Calculated properties

mBJ run on Sr₄Al₆O₁₂Te (I4̄3m, #217) finished: me* = 0.47 m_0
MN12-SX run on chalcopyrite CuGaS₂ finished: me* = 0.20 m_0; vs experimental value: electron mass = 0.13 m_e (phase-shift-difference)
SCAN+rVV10 run on C10H16N2O3Te4 (C2/c) finished: me* = 3.72 m_0
PBEsol run on monoclinic HfO₂ (P2₁/c, #14), -1.5% biaxial strain in the (001) plane finished: me* = 1.21 m_0
N12 run on MgAg₂SiTe₄ (I4̄2m, #121), -0.5% uniaxial strain along [110] finished: me* = 0.11 m_0
PBEsol run on LiLu₂NbO₆ (P2₁/c, #14), -1.6% biaxial strain in the (010) plane finished: me* = 1.13 m_0
r2SCAN run on delafossite AgAlO₂ (R3̄m, #166), +1.5% uniaxial strain along [11-20] finished: me* = 0.52 m_0
TASK run on AuS₂Cl (C222₁, #20), +1% uniaxial strain along [100] finished: me* = 0.70 m_0
r2SCAN run on ZnTe (P6₄22, #181), at 2 GPa finished: me* = 0.24 m_0; vs experimental value: ZnTe (F-43m) at ambient pressure: electron mass = 0.13 m_e
PBEsol run on TlAgPtF₆ (P312, #149) finished: me* = 1.46 m_0
PBEsol run on Cd4Te3Se (P-43m), +0.8% biaxial strain in the (001) plane finished: me* = 0.05 m_0
OFR2 run on Al₅PSb₄ (R3m, #160), +1% biaxial strain in the (0001) plane finished: me* = 0.15 m_0
rev-vdW-DF2 run on PbClI (Pnma, #62) finished: me* = 0.37 m_0
HSE06+D3 run on C₅FeO₅ (C2/c, #15), at 3 GPa (remark: doubtful: two programs disagree under rVV10) finished: me* = 3.04 m_0
r2SCAN run on zircon GdVO₄, +1.5% uniaxial strain along [110] finished: me* = 1.09 m_0
rVV10 run on C₃H₃IO₂ (Cmce, #64) finished: me* = 2.01 m_0
revTPSS run on RbKCdO₂ (I4mm, #107), +1.5% biaxial strain in the (001) plane finished: me* = 0.68 m_0
AM05 run on Al₄ZrGeO₁₀ (Amm2, #38) finished: me* = 0.57 m_0
HLE17 run on MgGa₂SnN₄ (Pmm2, #25) finished: me* = 0.17 m_0
HLE17 run on PS3F (Pc) finished: me* = 2.05 m_0
LDA run on Pb₂ZrTiO₆ (Pmm2, #25), -1.5% biaxial strain in the (001) plane (remark: doubtful) finished: me* = 0.90 m_0
HSE06+D3(BJ) run on C₄H₁₀N₂S₄ (P2₁/c, #14), +1.5% shear strain between [010] and [001] finished: me* = 1.22 m_0
PBEsol run on VCoSi (F4̄3m, #216) finished: me* = 0.33 m_0
HSE06 run on Pb2SrCaSe4 (P2/m) finished: me* = 0.23 m_0